DFT results

Crystal, Space group, Case, Method, Remark, Highest spin magnetic moment among all atomic sites [Bohr magnetons], lab value
tetragonal LaTiAl₂O₆, "I4̄2m, no. 121", under 1.5 GPa pressure, DFT-PBEsol, -, 1.031, -
hexagonal Cs₃FeZn₂F₉, "P6₃/mmc, no. 194", -, PBE+U, -, 3.790, -
rhombohedral ScBi₂FeO₆, "R3, no. 146", "[0001] axis strained by +1.5%, remaining dimensions unchanged", HSEsol, not the ground state, 3.971, -
tetragonal Cs₄CuCrF₈, "I4/mcm, no. 140", -, PBE+U, -, 3.670, -
monoclinic Li₄Co₃Sn₅O₁₆, "Cm, no. 8", -, DFT-r2SCAN, -, 3.020, -
trigonal HgMn₃S₂Te₂, "P3m1, no. 156", -, DFT-PBEsol, -, 4.313, -
monoclinic sodium ferrite, "C2/m, no. 12", (001)-plane biaxial strain: -0.75%, LAK, -, 4.124, "unstrained NaFeO2 (β, Pna21): ordered moment 4.2 μB (for Fe, 290 K)"
tetragonal Ba₂TiRuO₆, "P4/mmm, no. 123", (001)-plane biaxial strain: -1.5%, TPSS, doubtful, 0.701, -
tetragonal CaMnAsBi, "I4̄m2, no. 119", constrained to the BaMnAsBi lattice, DFT-PBE, -, 3.795, -
rhombohedral Mn₂SeTe, "R3m, no. 160", opposite spins on successive (0001) layers, DFT-PBE, -, 4.034, -
V4GaS8, F-43m, -, DFT-HSE06, -, 1.426, "V4GaS8 (rhombohedral lacunar spinel, R3m): ordered moment 0.22 μB (for V, 1.5 K, powder neutron diffraction)"
orthorhombic K₂CrVF₁₀, "Pmc2₁, no. 26", -, PBE+U, -, 2.020, -
MnPS3, C2/m, "+1.5% uniaxial strain along [010], other dimensions held", DFT (LDA), -, 4.536, "unstrained MnPS3 (C2/m): ordered moment 4.43 μB (for Mn, by neutron diffraction)"
K2CuF4, C2/m, -, DFT-r2SCAN, -, 0.761, -
calcite-type iron(II) carbonate, -, -, optB88-vdW, not the ground state, 3.590, "ordered moment 5 μB (calcite type, for Fe, neutron diffraction)"
orthorhombic cesium vanadium trioxide, "Pbcm, no. 57", -, DFT-r2SCAN, -, 0.000, -